First-principles data

Crystal & Space group & System & experimental value & Method & Remark & Result \\
\hline
Ni2GeO4 & Fd-3m & - & ordered moment 2.2 μB (cubic, for Ni, 4.2 K) & r2SCAN0 & - & theoretical widest gap near the Fermi level 4.996 eV; theoretical gap between filled and empty levels 4.996 eV; largest spin moment on one atom 1.774 μB \\
RbKS & No. 62 & Se-for-S substitution (Se_S), substitution level 1/8 & - & HSE & - & theoretical widest gap near the Fermi level 3.173 eV; theoretical gap between filled and empty levels 3.173 eV \\
ordered CdS0.125Te0.875 & No. 38 & neutral antisite S on the Te sublattice (S_Te) (site 2 of 4), 32-atom simulation cell & - & MN12-SX & - & theoretical widest gap near the Fermi level 1.059 eV; theoretical gap between filled and empty levels 1.059 eV \\
polar orthorhombic HfO2 & No. 29 & Mg-for-Hf substitution (Mg_Hf), substitution level 1/8 & undoped HfO2 (phase not stated): band gap 5.8 eV (approximate value) & N12-SX & - & theoretical widest gap near the Fermi level 4.332 eV; theoretical gap between filled and empty levels 1.402 eV; net spin moment of the cell 2 μB; largest spin moment on one atom 0.665 μB \\
ordered Cd0.5Zn0.5Se & No. 122 & Sb-for-Se substitution (Sb_Se), substitution level 1/16 & undoped Cd0.5Zn0.5Se (alloy, F-43m): band gap 2.1 eV (experimental value quoted from Adachi's 2009 compilation) & DD-r2SCANH & doubtful & theoretical widest gap near the Fermi level 0.862 eV; net spin moment of the cell 1 μB \\
Cs2TeCl4Br2 & No. 139 & neutral antisite Br on the Cl sublattice (Br_Cl), 36-atom simulation cell & - & r²SCAN & - & theoretical widest gap near the Fermi level 2.425 eV; theoretical gap between filled and empty levels 2.425 eV \\
GeBi4Te7 & No. 164 & - & band gap 0.17 eV (layered, alternating Bi2Te3 quintuple and GeBi2Te4 septuple layers, PbBi4Te7 type, single crystal, 23 K, ARPES) & HSE & - & theoretical widest gap near the Fermi level 0.962 eV; theoretical gap between filled and empty levels 0.962 eV \\
AgHg2AlSe4 & No. 121 & - & - & GW (G0W0 from r2SCAN) & - & theoretical widest gap near the Fermi level 0.562 eV; theoretical gap between filled and empty levels 0.562 eV \\
rhombohedral BaCN2 & - & Ca-for-Ba substitution (Ca_Ba), substitution level 1/12 & - & r2SCAN0 & - & theoretical widest gap near the Fermi level 4.201 eV; theoretical gap between filled and empty levels 4.201 eV \\
Sr6SeTe5 & No. 12 & - & - & DD-RSH-CAM & - & theoretical widest gap near the Fermi level 3.002 eV; theoretical gap between filled and empty levels 3.002 eV \\
Ca6ZrSe8 & No. 139 & - & - & HSE & - & theoretical widest gap near the Fermi level 2.569 eV; theoretical gap between filled and empty levels 2.569 eV \\
Rb2Li2ThO4 & No. 12 & F-for-O substitution (F_O) (4-fold site), substitution level 1/16 & - & HSE & - & theoretical widest gap near the Fermi level 4.264 eV; theoretical gap between filled and empty levels 0.000 eV \\